Within GGA-PBE, B₂NP in R3m, #160 is found to have an electron effective mass of 0.41 electron masses.
Within GGA-PBE, ZrTaSi₂ in Pmmm, #47 is found to have a lattice constant a of 3.741 Å, a lattice constant b of 3.806 Å, a lattice constant c of 4.762 Å, a density of 8.040 g/cm³ and a mean distance to the nearest neighbour of 2.669 Å.
Within PET-OMat-S (machine-learned potential), ordered GaAs₀.₅Sb₀.₅ in P4̄m2, #115 is found to have an elastic constant C44 of 40.64 GPa, a Poisson's ratio (Hill average) of 0.240, a Vickers hardness (empirical estimate) of 4.776 GPa, a longitudinal speed of sound in a polycrystal of 4.215 km/s, a transverse speed of sound in a polycrystal of 2.467 km/s and an elastic Debye temperature of 272.0 K.
Within GGA-PBEsol, ordered Cs₀.₅K₀.₅SnBr₃ in P4/mmm, #123 is found to have a volume of 38.4 Å³ per atom.
TaW2SiGe5 in Cm was studied in PET-MAD-S 1.6 (machine-learned potential), where its bulk modulus equals 166 GPa.
Within r2SCAN meta-GGA, VMoSi₄ in C2/m, #12 is found to have a mean distance from the Mo site to its 10 nearest neighbours of 2.604 Å.
Within DFT-LDA, PbTiO₃ in P4mm, #99 (remark: without LO-TO splitting) is found to have a highest zone-center phonon of 615 cm⁻¹. Experiment gives it a highest zone-centre phonon of 626.8 cm⁻¹ (tetragonal perovskite, ceramic, 300 K, unpolarised Raman).
Within GFN1-xTB (tight binding), NbMoS2Se2 in P-6m2 (remark: without LO-TO splitting) is found to have a highest zone-center phonon of 380 cm⁻¹.
Within GGA-PBE, AuAg₂In in P3m1, #156 is found to have a theoretical band gap of 0.00 eV.
HfCl₄ in P2/c, #13 was studied in optB88-vdW (remark: doubtful: it includes the strain energy of another functional's geometry), where its formation energy equals -2.13 eV per atom. When it is measured, the formation enthalpy is -991.6 kJ/mol.
Within r2SCAN meta-GGA, Zn₂C in Pnnm, #58 (with the lattice vectors of Cu₂C) is found to have a density of states within about 0.2 eV of the Fermi level of 0.072 states/eV per atom.
spinel CdCr₂Se₄ in Fd3̄m, #227 was studied in GGA-PBEsol, where its shear modulus (Hill average) equals 25.62 GPa, its Young's modulus (Hill average) equals 69.06 GPa, its elastic constant C11 equals 98.70 GPa, its elastic constant C12 equals 64.15 GPa, its elastic constant C44 equals 33.36 GPa and its largest spin moment on one atom equals 2.795 μB.
InLiO in P4/mmm, #123 (biaxially strained by -0.8% in the (110) plane) was studied in PET-MAD-S 1.6 (machine-learned potential), where its volume equals 13.0 Å³ per atom.
Within Stillinger-Weber (force field), a sheet of WSSe (-1% biaxial strain in its plane) is found to have a lowest optical phonon at the zone centre (negative if imaginary) of 201.7 cm⁻¹.
Within GGA-PBEsol, Mg2Zn2S3Se in P3m1 (+1.6% biaxial strain in the (0001) plane) is found to have a volume of 22.1 Å³ per atom.
Within SevenNet-l3i5 (machine-learned potential), ordered AlIn₀.₅Ga₀.₅O₃ in P3̄m1, #164 is found to have a bulk modulus of 191 GPa.